- (100)-oriented orthorhombic PtIrGeSi surface (space group Pmn2₁), slab thickness = 3.6 Å: GGA-PBE work function Φ 4.69 eV
- HfTiGeSi3 (space group C2), (100) surface, 6.5 Å film: r²SCAN work function Φ 4.15 eV
- (001)-oriented tetragonal ordered In₀.₅Ga₀.₅Bi surface (space group P-4m2), slab thickness = 4.8 Å: GGA-PBEsol work function Φ 4.66 eV
- (010)-oriented monoclinic RuCoNi surface (space group P2₁/m), slab thickness = 6.4 Å: vdW-DF work function Φ 4.18 eV
- (110)-oriented tetragonal Zr₂PtZn surface (space group P4mm), slab thickness = 9.5 Å: GGA-PBE work function Φ 4.07 eV
- (11-20)-oriented hexagonal La₂Ni₂I surface (space group P-6m2), slab thickness = 6.1 Å: DFT-LDA work function Φ 3.33 eV
- TaWSi4 (space group Cmmm), (100) surface, 9.1 Å film: vdW-DF-C09 work function Φ 4.21 eV
- (010)-oriented orthorhombic NaO₂ surface (space group Pnnm), slab thickness = 5.6 Å: r²SCAN work function Φ 5.12 eV
- (001)-oriented tetragonal rutile VO₂ surface, slab thickness = 7.0 Å: GGA-PBEsol work function Φ 4.71 eV [experiment: VO2 (P21/c): work function 4.81 eV]
- Sc₃In, (111) film, ~8 Å thick: GGA-PBEsol work function Φ 3.81 eV
- (110)-oriented cubic MnCo surface (space group Pm-3m), slab thickness = 7.9 Å: r²SCAN work function Φ 4.54 eV
- PtAl, (001) film, ~7 Å thick: DFT-LDA work function Φ 4.82 eV
- W2GeSi3 (space group Amm2), (010) surface, 4.6 Å film: GGA-PBE work function Φ 4.62 eV
- (0001)-oriented hcp Pd surface, slab thickness = 9.1 Å: DFT-LDA work function Φ 5.73 eV [experiment: Pd (Fm-3m): work function 4.98 eV]
- (001)-oriented tetragonal ZrTa₂C₃ surface (space group I4/mmm), slab thickness = 6.8 Å: GGA-PBEsol work function Φ 3.64 eV
- MoTe₂, substitutional As on the Te site (As_Te) in a sheet, As doping level: 12.5%: GGA-PBEsol (remark: doubtful) work function Φ 5.10 eV
- (110)-oriented B2 BeCo surface, slab thickness = 5.5 Å: GGA-PBEsol work function Φ 4.98 eV
- (110)-oriented monoclinic Ni₃Sn₂Bi₂ surface (space group C2/m), slab thickness = 3.9 Å: DFT-LDA work function Φ 4.20 eV
- (001)-oriented body-centered tetragonal In surface, slab thickness = 4.3 Å: GGA-PBE work function Φ 3.84 eV [experiment: In (I4/mmm): work function 4.09 eV (polycrystal, photoelectric effect)]
- (100)-oriented tetragonal RhO₂ surface (space group P4₂/mnm), slab thickness = 11.2 Å: DFT-LDA work function Φ 6.72 eV
- fluorite-type Al2Cu (space group Fm-3m), (111) surface, 6.6 Å film: r²SCAN work function Φ 4.38 eV
- NaFeAs (space group P4/nmm), (100) surface, 3.9 Å film: WC (remark: doubtful) work function Φ 3.23 eV [experiment: NaFeAs (P4/nmm): work function 2.45 eV (on the (001) face, by laser photoemission, on a cleaved crystal)]
- (001)-oriented B20 CoSi surface, slab thickness = 6.6 Å: GGA-PBE work function Φ 4.41 eV [experiment: CoSi (P213): work function 4.87 eV (polycrystal)]
- rhombohedral ordered In₀.₅Ga₀.₅O (space group R3m), sheet, 4-layer: DFT-LDA (remark: doubtful) work function Φ 5.50 eV
- 1T-NbSe₂, sheet, 2-layer: DFT-LDA work function Φ 5.11 eV [experiment: NbSe2 (P63/mmc): work function 5.9 eV]
- (111)-oriented cubic Au surface (space group Im-3m), slab thickness = 8.4 Å: GGA-PBEsol work function Φ 5.05 eV [experiment: Au (fcc, Fm-3m): work function 5.31 eV ((111) face)]
- (100)-oriented tetragonal LaIr₂Si₂ surface (space group I4/mmm), slab thickness = 8.3 Å: r²SCAN work function Φ 4.11 eV
- Ca2CuO2Br2 (space group I4/mmm), sheet, 1 layer: RPBE work function Φ 5.38 eV
- (10-10)-oriented rhombohedral CoAl surface (space group R-3m), slab thickness = 5.4 Å: GGA-PBEsol work function Φ 4.30 eV
- (11-20)-oriented rhombohedral AgCuAl surface (space group R3m), slab thickness = 4.3 Å: GGA-PBE work function Φ 4.45 eV
- (11-20)-oriented rhombohedral TiTaC₂ surface (space group R-3m), slab thickness = 4.6 Å: r²SCAN work function Φ 3.99 eV
- SbAs3P3I3, sheet: GGA-PBEsol (remark: doubtful) work function Φ 4.80 eV